| Formula | Symmetry | System | Method | Remark | Result | experimental value |
|---|---|---|---|---|---|---|
| Fe5Co3Pt8 | Pm | neutral Pt vacancy (site 6 of 8), 32-atom cell | DFT (LDA) | - | D(E) averaged from about 0.4 eV below to about 0.4 eV above E_F 0.987 states/eV per atom; degree of spin polarisation around E_F -44.50 %; total spin magnetic moment of the cell 44.93 μB; largest local spin magnetic moment μ_spin 2.971 μB | - |
| PtRhYSi2 | I-4m2, #119 | neutral rhodium-site vacancy, 25-site supercell | r²SCAN+SOC | - | D(E) averaged from about 0.4 eV below to about 0.4 eV above E_F 0.443 states/eV per atom | - |
| WNb2TaSe8 | Imm2, #44 | neutral tungsten on the niobium site, 24-site supercell | HSE12s | doubtful: the cell's symmetry or starting geometry may have kept it from a lower structure | D(E) averaged from about 0.4 eV below to about 0.4 eV above E_F 0.391 states/eV per atom | - |
| PdSrSi | P2_13, #198 | - | HSE12s | - | D(E) averaged from about 0.4 eV below to about 0.4 eV above E_F 0.244 states/eV per atom | - |
| Bi4Hf5 | I4/m, #87 | neutral hafnium-site vacancy (13-fold site), 27-site supercell | DFT-HSE06 | - | D(E) averaged from about 0.4 eV below to about 0.4 eV above E_F 0.693 states/eV per atom | - |
| Ni3Pd3Co2 | Cm, #8 | neutral palladium-site vacancy (next to 2 Co, 6 Ni and 4 Pd), 24-site supercell | HISS | doubtful: the cells may be in different spin or electronic states, so their differences needn't come from the stated change | D(E) averaged from about 0.4 eV below to about 0.4 eV above E_F 0.260 states/eV per atom; degree of spin polarisation around E_F -21.75 %; total spin magnetic moment of the cell 21.17 μB; largest local spin magnetic moment μ_spin 2.041 μB | - |
| Co2LaSiP | I4mm, #107 | selenium incorporated on the phosphorus sublattice, 1 of 5 replaced | optB88-vdW | - | D(E) averaged from about 0.4 eV below to about 0.4 eV above E_F 0.697 states/eV per atom; degree of spin polarisation around E_F 10.80 %; total spin magnetic moment of the cell 6.014 μB; largest local spin magnetic moment μ_spin 0.644 μB | - |
| Ir6CrV | P-6m2, #187 | iron incorporated on the iridium sublattice (site 2 of 2), 1 of 18 replaced | r²SCAN+rVV10 | - | D(E) averaged from about 0.4 eV below to about 0.4 eV above E_F 0.603 states/eV per atom | - |
| A15 RhCr3 | - | yttrium incorporated on the rhodium sublattice, 12.5% Y doping | HSE12 | - | D(E) averaged from about 0.4 eV below to about 0.4 eV above E_F 0.583 states/eV per atom | - |
| spinel MgV2O4 | Fd-3m | - | MS-B86bl | not the ground state | D(E) averaged from about 0.4 eV below to about 0.4 eV above E_F 0.493 states/eV per atom; degree of spin polarisation around E_F 99.40 %; largest local spin magnetic moment μ_spin 1.860 μB | ordered moment = 0.47 μB (for V, the component along c, at a low temperature, by neutron diffraction, on a single crystal) |
| fcc plutonium dihydride | - | - | DFT-r2SCAN | not the ground state | D(E) averaged from about 0.4 eV below to about 0.4 eV above E_F 1.024 states/eV per atom; degree of spin polarisation around E_F 82.95 %; largest local spin magnetic moment μ_spin 4.580 μB | - |
| TaHfSe2Te2 | P-1, #2 | neutral selenium on the tellurium site (next to 1 Hf and 2 Ta), 24-site supercell | DFT-r2SCAN | - | D(E) averaged from about 0.4 eV below to about 0.4 eV above E_F 0.435 states/eV per atom | - |
| SnGaMg6 | P4/mmm, #123 | neutral gallium on the magnesium site (next to 8 Mg and 4 Sn), 32-site supercell | DFT-PBEsol | - | D(E) averaged from about 0.4 eV below to about 0.4 eV above E_F 0.384 states/eV per atom | - |
| Sn2MoNb5 | P-4m2, #115 | vanadium incorporated on the niobium sublattice (site 1 of 2), 10% V doping | DFT-PBEsol | - | D(E) averaged from about 0.4 eV below to about 0.4 eV above E_F 1.021 states/eV per atom | - |
| Ti3HfC2As2 | P3m1, #156 | tantalum incorporated on the titanium sublattice (site 1 of 3), 1 of 12 replaced | SOGGA11 | - | D(E) averaged from about 0.4 eV below to about 0.4 eV above E_F 0.547 states/eV per atom | - |
| Al11RuY | P-1, #2 | neutral aluminum-site vacancy (next to 10 Al), 26-site supercell | r²SCAN+SOC | - | D(E) averaged from about 0.4 eV below to about 0.4 eV above E_F 0.346 states/eV per atom | - |
| Sn3Pd4ScBa2 | P-4m2, #115 | neutral tin-site vacancy (4-fold site), 30-site supercell | DFT-HSE06 | - | D(E) averaged from about 0.4 eV below to about 0.4 eV above E_F 0.507 states/eV per atom | - |
| GaIn5N4As2 | P1, #1 | tin incorporated on the arsenic sublattice (next to 1 Ga and 3 In), 1 of 4 replaced | SG4 | - | D(E) averaged from about 0.4 eV below to about 0.4 eV above E_F 0.097 states/eV per atom | - |
| ordered PtSe1.2Te0.8 | P-1, #2 | neutral platinum-site vacancy (next to 6 Te), 30-site supercell | r²SCAN+rVV10 | - | D(E) averaged from about 0.4 eV below to about 0.4 eV above E_F 0.324 states/eV per atom | - |
| delta′-niobium nitride | - | copper incorporated on the niobium sublattice, 1 of 18 replaced | DFT-HSE06 | - | D(E) averaged from about 0.4 eV below to about 0.4 eV above E_F 0.165 states/eV per atom | - |
| ZrPtGa2 | Pnma | neutral Pt vacancy, 32-atom cell | DFT-PBEsol | - | D(E) averaged from about 0.4 eV below to about 0.4 eV above E_F 0.340 states/eV per atom | - |
| Ga3RhCa | I4mm, #107 | lithium incorporated on the gallium sublattice (8-fold site), 1 of 15 replaced | DFT-HSE06 | - | D(E) averaged from about 0.4 eV below to about 0.4 eV above E_F 0.413 states/eV per atom | - |
| TaTiSr2O6 | Fm-3m, #225 | - | EV93 | - | D(E) averaged from about 0.4 eV below to about 0.4 eV above E_F 0.220 states/eV per atom | - |
| PdRhSrP2 | I-4m2, #119 | zinc incorporated on the palladium sublattice, 1 of 5 replaced | DFT-HSE06 | - | D(E) averaged from about 0.4 eV below to about 0.4 eV above E_F 0.419 states/eV per atom | - |